DFT results

* PdAg2Se (space group Cmcm, No. 63), (001) plane strained biaxially by -2.25%: PET-OMAD-S (machine-learned potential) cell volume per atom 17 Å^3/atom
* RbAuC2 (space group P4/mmm): PET-MAD-S 1.6+D3(BJ) (machine-learned potential) enthalpy of formation 0.1 eV atom⁻¹
* FeNi4 (space group I4/m, No. 87): BEEF-vdW net magnetic moment μ 1.0 μ_B/atom [lab value: FeNi4 (fcc, Fm-3m): saturation moment per atom 1 μB (0 K)]
* La12Zn3Al (space group P4/mmm, No. 123): SG4 (remark: doubtful: it includes the strain energy of another functional's geometry) enthalpy of formation -0.1 eV atom⁻¹
* Ag2B (space group P63/mmc): DFT-LDA N(E) within ~0.2 eV of EF 0.339 states/eV per atom
* CuAgAl2Te4 (space group P1, No. 1), (001) plane strained biaxially by +3%: HSE cell volume per atom 30 Å^3/atom
* C18H10Cl2O2S2 (space group P-1, No. 2), 1 GPa: evGW0@PBEsol calculated minimum direct energy gap 2.927 eV [lab value: C18H10Cl2O2S2 (P-1) at ambient pressure: optical gap 2.08 eV (295 K, optical spectroscopy)]
* In4GaSb4As (space group I-4m2, No. 119): WC enthalpy of formation -0.1 eV atom⁻¹
* Sc2S2Se (space group R-3m, No. 166): rev-vdW-DF2 lowest optical phonon frequency at Γ (imaginary shown as negative) 84.71 cm-1
* Sc2Pd3ZnSi4 (space group P-4m2, No. 115): r²SCAN cell volume per atom 16 Å^3/atom
* Mg4RhPd2Ag (space group R-3m, No. 166), +3% equibiaxial strain in (11-20), other strain components zero: vdW-DF2 N(E) within ~0.2 eV of EF 0.423 states/eV per atom
* InGa2Al3N6 (space group Amm2, No. 38): TPSS calculated minimum direct energy gap 1.548 eV
* Zr2SiGeO8 (space group Pmma, No. 51): r²SCAN CBM effective mass 0.52 m₀
* TaMoCr2C2 (space group Pm): HSE calculated band-gap energy 0.0 eV
* NiSe2 (space group P63mc, No. 186): DFT-LDA N(E) within ~0.2 eV of EF 0.479 states/eV per atom, shear modulus (VRH average) 17.71 GPa, VRH-averaged elastic modulus E 48.98 GPa, c11 154.7 GPa, c12 69.55 GPa, c13 37.90 GPa
* Mn5Fe2Co3 (space group P4/mmm): MEAM (force field) cell volume per atom 12 Å^3/atom
* Bi2SeO6 (space group Cmce): GGA-PBEsol enthalpy of formation -1.0 eV atom⁻¹
* Ca3Cu2Be2P4 (space group P-3m1): r²SCAN N(E) within ~0.4 eV of EF 0.135 states/eV per atom, shear modulus (VRH average) 57.46 GPa, VRH-averaged elastic modulus E 140.1 GPa, c11 182.5 GPa, c12 46.86 GPa, c13 40.82 GPa
* In2B3N5 (space group I-4m2, No. 119): MACE-MPA-0 (machine-learned potential) (remark: without LO-TO splitting) highest-frequency Γ mode without LO–TO splitting 1011 cm-1
* WTl2OF5 (space group I4mm, No. 107): r²SCAN a-axis length 6.042 angstrom, unit-cell edge length c 8.982 angstrom, crystal density 7.127 g/cm^3, average nearest-neighbor distance ⟨dNN⟩ 2.137 angstrom
* Zr3Sn3Ta2N2 (space group Fmmm, No. 69): GGA-PBEsol N(E) within ~0.2 eV of EF 0.560 states/eV per atom, shear modulus (VRH average) 63.28 GPa, VRH-averaged elastic modulus E 164.8 GPa, polycrystalline Poisson's ratio ν (Hill average) 0.303, isotropic aggregate VP 4.869 km/s, polycrystalline shear wave velocity 2.591 km/s
* K3Ag2AuAs2 (space group C2/m, No. 12), (001) plane strained biaxially by +2.4%: PBEsol+D3(BJ) calculated minimum direct energy gap 1.050 eV
* SiSn (space group P63mc), +2% biaxial strain in the (0001) plane: r²SCAN strain energy 10.09 meV/atom, half-trace of the in-plane stress tensor (compression negative) 2.879 GPa
* TiBrI2 (space group Ama2, No. 40), +1% [010] uniaxial strain: r²SCAN+D3(BJ) N(E) within ~0.2 eV of EF 0.592 states/eV per atom, electron spin polarization in an energy window around EF 99.80 %, largest local spin magnetic moment μ_spin 0.927 μ_B, strain energy 0.226 meV/atom, uniaxial stress (+ tensile, − compressive) 0.187 GPa
* Ba8Sn3GeP8 (space group P1): r²SCAN hole eff. mass (directional harmonic avg.) 0.599 m₀
* La4SbTe3 (space group Cmmm), on the lattice of La4AsTe3: HSE12s N(E) within ~0.2 eV of EF 0.437 states/eV per atom
* CuCo2CrO4 (space group C2/m, No. 12), (001) plane strained biaxially by +1.6%: r²SCAN (remark: doubtful: the run may have ended in a false, metastable or unconverged electronic or spin state) net magnetic moment μ 0.5 μ_B/atom
* KRb5Ag2Br4 (space group C2/m, No. 12), -2.25% [100] uniaxial strain: GGA-PBEsol cell volume per atom 41 Å^3/atom
* GdAlH6 (space group R-3m, No. 166): r²SCAN shear modulus (VRH average) 56.39 GPa, VRH-averaged elastic modulus E 135.6 GPa, c11 148.0 GPa, c12 31.45 GPa, c13 20.18 GPa, c33 259.4 GPa
* CsCl-type RhIn (space group Pm-3m), +0.5% biaxial strain in the (110) plane: HSE N(E) within ~0.2 eV of EF 0.340 states/eV per atom, ⟨vF⟩ 7.033 10⁵ m/s
* Sb2S3 (space group R-3c, No. 167), at the lattice parameters of Sb2Se3: GGA-PBEsol CBM effective mass 0.25 m₀
* Mg2Zn5S5Se2 (space group R3m): GGA-PBEsol enthalpy of formation -0.9 eV atom⁻¹